Cs2Ca2H2Cl3F (Fmmm, #69)
functional: HISS
isotropic aggregate VS: 2.421 km s⁻¹
elastic Debye temperature θD: 272.0 K

Hf5TiPdSb (Pmm2, #25)
functional: r²SCAN
isotropic aggregate VS: 2.192 km s⁻¹
elastic Debye temperature θD: 268.5 K

Ti2NbVPt12 (I4/mmm)
functional: MACE-MPA-0 (machine-learned potential)
isotropic aggregate VS: 2.492 km s⁻¹
elastic Debye temperature θD: 333.2 K

Sc2Hf2BiAs (Imma, #74)
functional: PET-OMAD-S (machine-learned potential)
isotropic aggregate VS: 1.786 km s⁻¹
elastic Debye temperature θD: 215.2 K

LaPd3RhHg (R3m, #160)
functional: MACE-MPA-0 (machine-learned potential)
isotropic aggregate VS: 1.721 km s⁻¹
elastic Debye temperature θD: 216.1 K

Y6PbGeC2 (Fm-3m, #225)
functional: r²SCAN
isotropic aggregate VS: 3.293 km s⁻¹
elastic Debye temperature θD: 380.6 K

HfZn3AlGa2 (C2/m, #12)
functional: SevenNet-0 (machine-learned potential)
isotropic aggregate VS: 2.064 km s⁻¹
elastic Debye temperature θD: 261.3 K

Cd2Zn3Se2Te3 (Cm, #8)
functional: GGA-PBEsol
isotropic aggregate VS: 1.887 km s⁻¹
elastic Debye temperature θD: 207.6 K

Zr4Ru3PtGe4 (Pm)
functional: PET-OMat-S (machine-learned potential)
isotropic aggregate VS: 2.639 km s⁻¹
elastic Debye temperature θD: 341.7 K

Hf3ZrFe4Cu2 (P1, #1)
functional: PET-OMat-S (machine-learned potential)
isotropic aggregate VS: 2.048 km s⁻¹
elastic Debye temperature θD: 276.0 K

RbNaLiAsCl6 (R3, #146)
functional: SevenNet-l3i5+D3(BJ) (machine-learned potential)
isotropic aggregate VS: 1.433 km s⁻¹
elastic Debye temperature θD: 157.5 K

Pt2Pd10AsP (I4/mmm, #139)
functional: PET-MAD-S 1.6 (machine-learned potential)
isotropic aggregate VS: 2.077 km s⁻¹
elastic Debye temperature θD: 280.2 K

ordered KI0.75Cl0.25 (Pm-3m, #221)
functional: GGA-PBEsol
isotropic aggregate VS: 1.508 km s⁻¹
elastic Debye temperature θD: 145.6 K

MgCdHg4S6 (Cm, #8)
functional: PET-MAD-S 1.6 (machine-learned potential)
isotropic aggregate VS: 1.550 km s⁻¹
elastic Debye temperature θD: 177.1 K

Zn2ZrTiSn2O10 (Cm, #8)
functional: SevenNet-0 (machine-learned potential)
isotropic aggregate VS: 2.963 km s⁻¹
elastic Debye temperature θD: 418.4 K

Na2Fe2OSe2 (I4/mmm, #139)
functional: r²SCAN
isotropic aggregate VS: 2.576 km s⁻¹
elastic Debye temperature θD: 329.8 K
measured: Debye temperature 277 K (polycrystal, calorimetric, T^3 term of low-temperature heat capacity)

Ni6CoPt (P-6m2, #187)
functional: MACE-MPA-0 (machine-learned potential)
isotropic aggregate VS: 2.819 km s⁻¹
elastic Debye temperature θD: 414.9 K

Fr3RbCuAg3 (Fmmm, #69)
functional: GGA-PBEsol
isotropic aggregate VS: 1.000 km s⁻¹
elastic Debye temperature θD: 97.45 K

V3RhPt4 (Amm2, #38)
functional: MACE-MPA-0 (machine-learned potential)
isotropic aggregate VS: 2.418 km s⁻¹
elastic Debye temperature θD: 331.4 K

Be6CdHgS8 (F-43m, #216)
functional: PET-MAD-S 1.6 (machine-learned potential)
isotropic aggregate VS: 3.209 km s⁻¹
elastic Debye temperature θD: 415.1 K

BaCa3Pt6Cu2 (R3m, #160)
functional: r²SCAN
isotropic aggregate VS: 2.013 km s⁻¹
elastic Debye temperature θD: 252.9 K

Ag2ZnCoTeO6 (C2)
functional: MACE-MPA-0 (machine-learned potential)
isotropic aggregate VS: 1.926 km s⁻¹
elastic Debye temperature θD: 263.1 K

Fe3Co4Ge2 (P-3m1, #164)
functional: GGA-PBEsol
isotropic aggregate VS: 3.095 km s⁻¹
elastic Debye temperature θD: 461.5 K

Y5ScAsS5 (P1, #1)
functional: r²SCAN
isotropic aggregate VS: 3.320 km s⁻¹
elastic Debye temperature θD: 397.7 K